Computed values

formula & space group & system & functional & calculated minimum direct energy gap [eV] & lab value \\
\hline
cubic AlSb & - & - & HSE06@PBE & 2.136 & smallest direct gap = 2.22 eV (single crystal, 300 K, p-type, electroreflectance) \\
bronze-phase TiO$_{2}$ & - & -1% uniaxial strain along [010] & GFN1-xTB (tight binding) & 2.142 & unstrained TiO2 (anatase, I41/amd): smallest direct gap = 3.98 eV (experiment quoted from earlier work) \\
BaCdSe$_{2}$ & R-3m & at 6 GPa & HSE06@PBE & 2.270 & - \\
GaP & - & sheet & LDA & 2.261 & - \\
WMoS4 & P-3m1 & - & PBE & 1.530 & Mo0.5W0.5S2 (alloy, P63/mmc): smallest direct gap = 1.86 eV (300 K, A exciton transition energy, exciton binding not added) \\
GeHf5N8 & I-4 & - & HSE06 & 3.049 & - \\
Cd$_{2}$SeS & P-4m2 & +0.75% biaxial strain in the (001) plane & HSEsol & 1.557 & - \\
Sn$_{3}$GeSi$_{2}$N$_{8}$ & Pm & - & PBE0@PBE & 3.210 & - \\
LiNbO3-type MgSnO$_{3}$ & - & -1% uniaxial strain along [0001] & PBE & 2.680 & - \\
antifluorite Li$_{2}$Te & - & at 6 GPa & r2SCAN & 4.562 & - \\
CaCuP & P6$_{3}$/mmc & +1.5% biaxial strain in the (0001) plane & LAK & 1.258 & - \\
MgPbGe2N4 & Cm & at 5 GPa & HSE06@PBE & 2.395 & - \\